First-principles data

formula & symmetry & case & theory & remark & result & measured \\
\hline
Ta3B2 & P4/mbm & neutral C interstitial, 30-atom cell, B-rich & PET-MAD-S 1.6 (machine-learned potential) & - & formation energy 1.1 eV & - \\
ZrO2 & - & (100) film, about 7 Å thick & DFT (PBEsol) & - & electron affinity 4.0 eV & - \\
VPbO$_3$ & P4mm, tetragonal & - & r2SCAN meta-GGA & - & largest spin moment on one atom 0.976 μB & - \\
SnGeS2Se2 & Pm & sheet, 2 layers & HSE06@PBE & - & theoretical band gap 0.9 eV & - \\
W$_2$TaC$_3$ (11$\bar{2}$0) surface & P$\bar{6}$m2, hexagonal & t$_{film}$ = 4.4 Å & DFT (PBEsol) & - & theoretical band gap 0.0 eV & - \\
CuBiSeO (1 0 0) surface & P4/nmm, tetragonal & t$_{film}$ = 3.9 Å & DFT-LDA & - & ionization potential 4.0 eV & - \\
L10 PdAu & P4/mmm & (110) surface, 8.0 Å film & r2SCAN meta-GGA & - & surface energy 1.5 J/m² & - \\
β-triniobium octabromide & - & 2D sheet, 2L & HSE06 hybrid DFT & - & theoretical band gap 0.3 eV & bulk Nb3Br8 (layer-dimerized low-temperature phase, R-3m): optical gap = 0.37 eV (single crystal, FTIR transmission spectroscopy) \\
Ga$_6$PN$_5$ & P31m, trigonal & - & DFT (PBE) & - & density 5.518 g/cm³; mean distance to the nearest neighbour 2.006 Å; lattice constant a 5.768 Å; lattice constant c 5.425 Å; mean distance from P to its 4 nearest neighbours 2.295 Å; mean distance from N to its 4 nearest neighbours 1.995 Å & - \\
Mo$_2$MnMgN$_4$ (11$\bar{2}$0) surface & P$\bar{3}$m1, trigonal & t$_{film}$ = 4.3 Å & r2SCAN meta-GGA & - & density of states within about 0.2 eV of the Fermi level 0.442 states/eV per atom; spin polarisation near the Fermi level 24.92 %; largest spin moment on one atom 2.787 μB & - \\
ZrWS$_4$ & P$\bar{6}$m2, hexagonal & neutral W self-interstitial, 24-atom supercell, elemental reference states & DFT-LDA & doubtful: it includes the strain energy of another functional's geometry & formation energy 0.0 eV & - \\
tetragonal yttrium dicarbide (1 0 0) surface & I4/mmm, tetragonal & t$_{film}$ = 5.4 Å & r2SCAN meta-GGA & - & work function 3.0 eV & - \\
Al$_4$CuRu & R$\bar{3}$m, rhombohedral & neutral Ru monovacancy, 24-atom supercell, elemental reference states & DFT-LDA & doubtful: it includes the strain energy of another functional's geometry & formation energy 1.5 eV & - \\
CdMgCl4 & C2/m & sheet, 1 layer & PBEsol+D3(BJ) & - & ionization potential 8.0 eV & - \\
Nb3B2 & P4/mbm & P substituting for B, 1 in 12 & r2SCAN meta-GGA & - & density of states within about 0.4 eV of the Fermi level 0.278 states/eV per atom & - \\
SrSnS2 & P21/c & - & DFT (PBEsol) & - & formation energy -1.4 eV per atom & - \\
TiO2-II & Pbcn & - & DFT (PBEsol) & - & lattice constant a 4.538 Å; lattice constant b 5.495 Å; lattice constant c 4.879 Å; density 4.361 g/cm³; mean distance to the nearest neighbour 1.867 Å; shortest distance between two atoms 1.867 Å & a = 4.531, b = 5.501, c = 4.906 Å (powder, on the paper's own axes), density = 4.33 g/cm³ (columbite TiO2-II) \\
Sn4Te3S3Se2 & - & sheet & DFT-LDA & doubtful & work function 5.3 eV & - \\
Co & Fm-3m & - & DFT (PBE) & - & volume 11 Å³ per atom & volume = 11.13 Å³/atom (291 K, diffraction) \\
half-Heusler SnCuMg & - & Al at the Mg position, site fraction 1/8 & r2SCAN meta-GGA & - & lattice constant a 6.157 Å; mean distance from the doped site to its 4 nearest neighbours 2.588 Å; change in volume per atom -0.935 % & - \\
TiNbSi4 & P21/m & (010) surface, 7.1 Å film & SevenNet-0 (machine-learned potential) & - & surface energy 1.4 J/m² & - \\
dititanium carbide & I4$_1$/amd, tetragonal & - & AM05 & - & density of states within about 0.4 eV of the Fermi level 0.726 states/eV per atom & - \\
rock salt strontium monotelluride & Fm$\bar{3}$m, cubic & - & DFT (PBEsol) & - & mean electronic relative permittivity 6.264; long-wavelength refractive index (mean over directions) 2.503; birefringence (extraordinary less ordinary index) 0.000 & refractive index = 2.408 (at 589 nm) \\
B32 ZnLi (1 1 1) surface & - & t$_{film}$ = 10.5 Å & DFT (PBEsol) & - & mean distance to the nearest neighbour 2.578 Å; distance between the film's outermost nuclei 9.756 Å; shortest distance between two atoms 2.461 Å & - \\
palladium (1 1 1) surface & Fm$\bar{3}$m, cubic & t$_{film}$ = 4.5 Å & revPBE & - & work function 5.0 eV & work function = 5.44 eV ((111) face) \\
Al$_3$ScO$_6$ & P$\bar{3}$m1, trigonal & neutral Sc monovacancy, 40-atom supercell, elemental reference states & PET-OMat-S+D3(BJ) (machine-learned potential) & - & formation energy 13.4 eV & - \\
Al$_2$In$_3$P$_5$ & Imm2, orthorhombic & - & GFN1-xTB (tight binding) & - & shear modulus (Hill average) 29.99 GPa; Young's modulus (Hill average) 78.53 GPa; highest zone-centre vibration of the computed cell 400.4 cm⁻¹; Poisson's ratio (Hill average) 0.309; Vickers hardness (empirical estimate) 4.528 GPa; longitudinal speed of sound in a polycrystal 5.343 km/s & - \\
indium mononitride (1 1 0) surface & F$\bar{4}$3m, cubic & t$_{film}$ = 14.1 Å & PET-MAD-S 1.6 (machine-learned potential) & - & surface energy 1.5 J/m² & - \\
Hf4PtCd & - & (100) film, about 12 Å thick ({001} on the underlying tetragonal axes) & DFT (PBE) & - & density of states within about 0.2 eV of the Fermi level 1.239 states/eV per atom & - \\
Cu2GaAlO4 & P-3m1 & neutral Ga-on-Cu antisite, 32-atom cell, from the pure elements & MACE-MPA-0 (machine-learned potential) & - & formation energy 0.0 eV & - \\
Li2GeO3 & Cmc21 & (110) surface, 14.3 Å film & DFT (PBEsol) & - & mean distance to the nearest neighbour 1.792 Å; distance between the film's outermost nuclei 14.17 Å; shortest distance between two atoms 1.688 Å & - \\
orthorhombic nickel monogermanide (0 1 0) surface & - & t$_{film}$ = 7.0 Å & DFT (PBEsol) & - & work function 4.6 eV & - \\